{"compound": "cubic Rb2LiAsF6", "space_group": "Fm-3m, No. 225", "system": "-2.4% uniaxial strain along [001]", "method": "DFT (PBEsol)", "energy relative to the unstrained cell [meV/atom]": 0.934, "uniaxial stress, positive in tension [GPa]": -0.893}
{"compound": "cubic SrMnIn3", "space_group": "Pm-3m, No. 221", "system": "+2% uniaxial strain along [001]", "method": "PBEsol+DMFT", "largest lasting moment of a d shell in the paramagnet [μB]": 3.464, "largest instantaneous moment of a d shell [μB]": 3.676}
{"compound": "rhombohedral Bi3SbSeTe5", "space_group": "R3m, No. 160", "system": "+3% biaxial strain in the (0001) plane", "method": "r2SCAN+D3(BJ)", "calculated band gap [eV]": 0.39}
{"compound": "SrHgGeSe4", "space_group": "Ama2", "method": "HSE06 hybrid DFT", "calculated smallest direct gap [eV]": 2.098, "observed": "band gap 2.42 eV (powder)"}
{"compound": "cubic Pt7Ag", "space_group": "Fm-3m, No. 225", "method": "GFN1-xTB (tight binding)", "remark": "without LO-TO splitting", "top optical phonon [cm⁻¹]": 181}
{"compound": "tetragonal Rb2TeCl4Br2", "space_group": "I4/mmm, No. 139", "method": "optB88-vdW", "remark": "without LO-TO splitting", "top optical phonon [cm⁻¹]": 261}
{"compound": "tetragonal ordered In0.4Ga0.2Al0.4N", "space_group": "I-4m2, No. 119", "method": "v2-sregTM", "mean electron mass [electron masses]": 0.17}
{"compound": "trigonal GeGa4STe6", "space_group": "P-3m1, No. 164", "method": "PET-MAD-S 1.6 (machine-learned potential)", "remark": "doubtful: it includes the strain energy of another functional's geometry", "energy of formation [eV per atom]": -0.22}
{"compound": "tetragonal MnFe5Ni2", "space_group": "P42/mmc, No. 131", "method": "WC", "density of states within about 0.4 eV of the Fermi level [states/eV per atom]": 1.153, "spin polarisation near the Fermi level [%]": -38.33, "largest spin moment on one atom [μB]": 2.720}
{"compound": "trigonal ordered ZrS1.5Se0.25Te0.25", "space_group": "P3m1, No. 156", "method": "HSE06 hybrid DFT", "calculated band gap [eV]": 0.00}
{"compound": "hexagonal BiSF", "space_group": "P63mc, No. 186", "method": "optB88-vdW", "bulk modulus [GPa]": 55}
{"compound": "tetragonal Zn5In2S8", "space_group": "I-4m2, No. 119", "system": "+1.6% uniaxial strain along [110]", "method": "r2SCAN meta-GGA", "volume [Å³ per atom]": 21.7}